{"compound": "Sn2CaTe3", "space_group": "P-3m1, trigonal", "system": "(0001)-plane biaxial strain: +2%, cell clamped out of plane", "method": "GLLB-SC", "electron band mass [m_0]": 0.20}
{"compound": "C2H8N2", "space_group": "P2_1/c, monoclinic", "system": "P = 2 GPa", "method": "DFT-LDA", "electron band mass [m_0]": 0.62}
{"compound": "LiNbO3-type TiMgO3", "system": "(0001) in-plane biaxial strain of -1%", "method": "r²SCAN", "remark": "doubtful", "electron band mass [m_0]": 1.89}
{"compound": "Al2TeS4", "space_group": "C2/m, monoclinic", "system": "+4.5% [010]/[100] shear strain", "method": "r2SCAN+D3(BJ)", "electron band mass [m_0]": 0.44}
{"compound": "NbRb3Te4", "space_group": "I-43m, cubic", "method": "GGA-PBEsol", "electron band mass [m_0]": 0.76}
{"compound": "Ba6MoWO12", "space_group": "R-3", "method": "r²SCAN", "electron band mass [m_0]": 1.62}
{"compound": "GaPO4", "space_group": "P6_222, hexagonal", "method": "TASK", "electron band mass [m_0]": 0.53}
{"compound": "wurtzite ZnS", "system": "(11-20) in-plane biaxial strain of +1.5%", "method": "GGA-PBEsol", "electron band mass [m_0]": 0.17, "experimental value": "unstrained ZnS (P63mc): electron mass = 0.28 m_e (experimental value quoted from Madelung's 1992 compilation)"}
{"compound": "GaAl4P4As", "space_group": "R3m", "system": "+2.4% shear strain between [0001] and [11-20]", "method": "GGA-PBEsol", "electron band mass [m_0]": 0.33}
{"compound": "C6H6BrN", "space_group": "P2_1/m, monoclinic", "system": "P = 1.5 GPa", "method": "HSE06+D3(BJ)", "remark": "doubtful", "electron band mass [m_0]": 2.79}
{"compound": "GaSe2", "space_group": "P1", "system": "+1.6% uniaxial strain along [100]", "method": "TASK", "electron band mass [m_0]": 0.30}
{"compound": "C10H10O4S2", "space_group": "P-1, triclinic", "system": "P = 6 GPa", "method": "SCAN", "electron band mass [m_0]": 1.28}